DFT results

[PET-OMat-S (machine-learned potential)] TaRuRhCo (Pmmm), +3% uniaxial strain along [010]: lowest Γ-point phonon frequency excluding acoustic modes (imaginary reported as negative) = 116.0 cm⁻¹
[DFT (r2SCAN)] barium calcium tungstate (No. 87) (remark: doubtful: it includes the strain energy of another functional's geometry): formation enthalpy = -3.10 eV per atom
[DFT (PBEsol)] Ni2In-type dicobalt germanide: calculated band-gap energy = 0.00 eV; vs experiment: band gap = 0 eV (hexagonal, metallic, no gap)
[PW91] Zn₂Mg₂S₃Se (No. 38), (100) in-plane biaxial strain of +1%: calculated band-gap energy = 1.96 eV
[TPSS] MoAg intermetallic (No. 65) (remark: doubtful: it relaxed to a cell whose proportions differ from the given one's by over 8%): volume = 16.0 A^3/atom
[r2SCAN+D4] Sb₃InS₃Se₃ (No. 160): electron effective mass m* = 0.19 m₀
[LDA (VWN)] ordered Ga₀.₅Al₀.₅As (No. 156): calculated lowest direct band-gap energy E_dir = 0.405 eV
[DFT (LDA)] CoFePtNi intermetallic (No. 47): net spin moment = 1.29 μB/atom; vs experiment: Fe0.25Co0.25Ni0.25Pt0.25 (alloy, Fm-3m): saturation moment per atom = 1.464 μB (magnetization isotherm at 50 K)
[AM05] Nb₃W₃Co₆Pt intermetallic (No. 8): DOS within ~0.4 eV of E_F = 1.063 states/eV per atom
[DFT (PBEsol)] W₂CoAg intermetallic (No. 47): DOS within ~0.2 eV of E_F = 0.953 states/eV per atom, average v_F = 3.118 10⁵ m/s, spin polarization near the Fermi level = 18.10 %, largest atomic spin magnetic moment = 0.478 μB
[DFT (PBEsol)] gold strontium hydride AuSrH₃ (No. 221): DOS within ~0.2 eV of E_F = 0.145 states/eV per atom
[RPBE] MgSiNSb (No. 156), +2% strain applied along the [0001] axis (remark: without LO-TO splitting): ω_max(Γ) = 820 cm⁻¹
[DFT (PBEsol)] Li3Al2Bi2 (C2/m), -0.8% biaxial strain in the (100) plane (remark: doubtful): E(ε) − E(0) = 0.471 meV atom⁻¹
[DFT (PBE)] β-lead difluoride (remark: without LO-TO splitting): ω_max(Γ) = 238 cm⁻¹; vs experiment: highest zone-centre phonon = 257 cm⁻¹ (300 K, Raman scattering)
[DFT (PBE)] sodium gadolinium oxide NaGdO₂ (No. 141), (001) in-plane biaxial strain of +3% (remark: without LO-TO splitting): ω_max(Γ) = 409 cm⁻¹
[PET-OMat-S (machine-learned potential)] RhCo₆ intermetallic (No. 63): lowest Γ-point phonon frequency excluding acoustic modes (imaginary reported as negative) = -73.68 cm⁻¹
[DFT (PBEsol)] Fe5Pt3Ni4 (Pm), +2.4% biaxial strain in the (001) plane, other dimensions held: DOS within ~0.4 eV of E_F = 0.990 states/eV per atom, spin polarization near the Fermi level = -44.77 %, largest atomic spin magnetic moment = 2.911 μB, E(ε) − E(0) = 20.27 meV atom⁻¹, average in-plane stress (tensile positive) = 10.56 GPa
[HSE06@PBE] gallium aluminum oxide GaAlO₃ (No. 8), (001) in-plane biaxial strain of +0.5%: calculated band-gap energy = 4.70 eV; vs experiment: GaAlO3 (alloy, R-3c): band gap = 6.45 eV (film, XPS energy-loss onset)
[DFT (PBEsol)] ordered Cd₀.₅Zn₀.₅Te (No. 8), (001) in-plane biaxial strain of +1.5%: hole conductivity effective mass (directional harmonic mean) = 0.199 m₀, E(ε) − E(0) = 2.483 meV atom⁻¹, average in-plane stress (tensile positive) = 0.923 GPa
[PBE+D3(BJ)] W4S7Se (P3m1), +1.6% uniaxial strain along [1-100]: volume = 17.9 A^3/atom
[DFT (r2SCAN)] WC-type vanadium monocarbide, (0001) in-plane biaxial strain of -1%: DOS within ~0.2 eV of E_F = 0.351 states/eV per atom, average v_F = 3.797 10⁵ m/s, spin polarization near the Fermi level = 4.63 %, largest atomic spin magnetic moment = 0.770 μB, E(ε) − E(0) = 3.779 meV atom⁻¹, average in-plane stress (tensile positive) = -6.253 GPa
[DFT (LDA)] Cu₄HgS₃Se₂ (No. 8): formation enthalpy = -0.22 eV per atom
[DFT (PBE)] magnesium nickel iron oxide MgNiFe₄O₈ (No. 160) (remark: doubtful): DOS within ~0.4 eV of E_F = 0.456 states/eV per atom
[DFT (PBEsol)] tungsten silicide WSi (No. 65): DOS within ~0.2 eV of E_F = 0.565 states/eV per atom, average v_F = 8.278 10⁵ m/s